First-principles data

- monoclinic FeNbSe₄ (space group Cm), -1% biaxial strain in the (100) plane: PBE+D3(BJ) volume 19.4 Å³/atom
- monoclinic Cs₂Fe₃TiF₁₂ (space group C2/m): PBE+U volume 17.4 Å³/atom
- rhombohedral GeSi₄C₅ (space group R3m): DFT-PBE volume 10.8 Å³/atom
- monoclinic ZrTi₃N₄ (space group C2/m), -0.75% uniaxial strain along [001]: DFT-PBE volume 10.2 Å³/atom
- triclinic GaAl₃N₄ (space group P1), Cm order with 42% unlike pairs: PET-MAD-S 1.6 (machine-learned potential) volume 10.7 Å³/atom
- AgAsSe2 (space group R-3m), at 1.5 GPa: SevenNet-l3i5 (machine-learned potential) volume 21.5 Å³/atom; vs lab value: AgAsSe2 (R-3m) at ambient pressure: volume = 22.54 Å³/atom (diffraction)
- Sc3GaAlN5 (space group Cm): DFT-r2SCAN volume 10.4 Å³/atom
- CSiO4 (space group P-3m1): DFT-PBEsol volume 13.8 Å³/atom
- rhombohedral IrCo (space group R3̄m), +0.8% uniaxial strain along [11-20]: PET-OMat-S (machine-learned potential) (remark: not the ground state) volume 13.0 Å³/atom
- trigonal LuYO₃ (space group P3m1), -0.5% uniaxial strain along [11-20]: DFT-PBEsol volume 12.8 Å³/atom
- tetragonal CaMnFeP₂ (space group I4̄m2): DFT-PBE volume 14.8 Å³/atom
- 4H-Cu (space group P63/mmc): DFT-PBEsol volume 11.5 Å³/atom; vs lab value: Cu (Fm-3m): volume = 11.83 Å³/atom (diffraction)
- cubic ZnCd₃Te₄ (space group P4̄3m): DFT-PBEsol volume 32.2 Å³/atom
- orthorhombic ScTiN₂ (space group Pmmn): RPBE volume 10.7 Å³/atom
- tetragonal lanthanum copper oxyselenide (space group P4/nmm), -1% biaxial strain in the (110) plane: r2SCAN+D3(BJ) volume 17.6 Å³/atom; vs lab value: unstrained LaCuOSe (P4/nmm): volume = 18.19 Å³/atom (diffraction)
- rhombohedral Sr₃MgPtO₆ (space group R3̄c): PET-OMat-S (machine-learned potential) volume 13.9 Å³/atom; vs lab value: volume = 13.56 Å³/atom (293 K, diffraction)
- rhombohedral PbGa₅P₄ (space group R3m): RPBE volume 23.4 Å³/atom
- orthorhombic CrGaF₅ (space group Immm), +4.5% biaxial strain in the (010) plane: DFT-PBEsol volume 13.7 Å³/atom
- CuAu-ordered Ga₂PAs: GFN1-xTB (tight binding) volume 23.2 Å³/atom
- orthorhombic Ba₂SrTi₃O₉ (space group Cmmm), -1.2% uniaxial strain along [100]: rigid-ion Morse (force field) volume 12.5 Å³/atom
- cubic NiCu₇ (space group Fm3̄m), +1% biaxial strain in the (001) plane: DFT-PBEsol volume 11.3 Å³/atom
- Ni3Cu3Sn2 (space group R3m): WC volume 13.3 Å³/atom
- hexagonal HfSiC₂ (space group P6₃mc), -1.6% biaxial strain in the (0001) plane: SevenNet-0 (machine-learned potential) volume 12.6 Å³/atom
- tetragonal PbSn₄Te₅ (space group I4/mmm): optB86b-vdW volume 32.6 Å³/atom
- orthorhombic Li₂Ga (space group Cmcm), +1% biaxial strain in the (010) plane: PET-OMat-S (machine-learned potential) volume 15.7 Å³/atom; vs lab value: unstrained Li2Ga (Cmcm): volume = 15.83 Å³/atom (diffraction)
- rhombohedral LuYAl₂O₆ (space group R32): MACE-MPA-0 (machine-learned potential) volume 10.2 Å³/atom
- TiSiO4 (space group P-6m2), +3% uniaxial strain along [1-100]: DFT-PBE volume 21.1 Å³/atom
- hexagonal HfMoN₂ (space group P6̄m2): DFT-PBEsol volume 10.7 Å³/atom
- RbCa2AsSe (space group I-4m2): DFT-PBE volume 41.1 Å³/atom
- cubic red copper oxide (space group Pn3̄m): DFT-PBEsol volume 12.6 Å³/atom; vs lab value: volume = 12.96 Å³/atom (diffraction)
- orthorhombic GeSi₂O₆ (space group C222), -0.8% uniaxial strain along [100]: MACE-MPA-0 (machine-learned potential) volume 14.8 Å³/atom
- orthorhombic SiGeC₁₄ (space group Imm2), -0.75% biaxial strain in the (100) plane: DFT-PBE volume 7.0 Å³/atom